According to revPBE+D3, As1 H6 N1 O4 (No. 122) (remark: of the electrons alone, at long wavelengths) has a refractive index of 1.61 and a n_max − n_min of 0.105. As measured, it has a refractive index of 1.5232 (at 589 nm, along c).
At the vdW-DF2 level, Ge2 Hf3 (No. 127) shows a heat of formation of -0.43 eV atom⁻¹.
At the BEEF-vdW level, Y5Pb3 (P63/mcm) shows a heat of formation of -0.53 eV atom⁻¹. Experiment gives it a formation enthalpy of -519 kJ/mol (give or take 0.037, by direct synthesis calorimetry).
According to PBE+D3, BaFeSi4O10 (P4/ncc) (remark: D3 may have made this false) has a theoretical smallest direct band-gap energy E_g,dir of 1.26 eV.